Computed values

[rev-vdW-DF2] trigonal WMoSTe3 (No. 156), biaxially strained by +2% in the (0001) plane: volume = 24 Å³/atom
[RPBE] hexagonal ScAlN2 (No. 187): volume = 12 Å³/atom
[r2SCAN] trigonal LiCaGaAs2 (No. 156), biaxially strained by -2.4% in the (0001) plane: volume = 21 Å³/atom
[BLYP+D3(BJ)] alpha-magnesium chloride (No. 166), at 2 gigapascals: volume = 20 Å³/atom [experiment: MgCl2 (R-3m) at ambient pressure: volume = 21.88 Å³/atom (diffraction)]
[rigid-ion Morse (force field)] rhombohedral ZrSiO4 (zirconium silicate) (No. 166), at 4 gigapascals: volume = 23 Å³/atom [experiment: ZrSiO4 (I41/amd) at ambient pressure: volume = 10.91 Å³/atom (diffraction)]
[SevenNet-0 (machine-learned potential)] rhombohedral MgZnO2 (No. 166), biaxially strained by -3% in the (0001) plane: volume = 10 Å³/atom
[LDA] GaAlPSb (Pmm2): volume = 24 Å³/atom
[GFN1-xTB (tight binding)] monoclinic Ni4GeSi3 (No. 6), biaxially strained by +1.5% in the (001) plane (remark: doubtful: it relaxed to a cell whose proportions differ from the given one's by over 8%): volume = 14 Å³/atom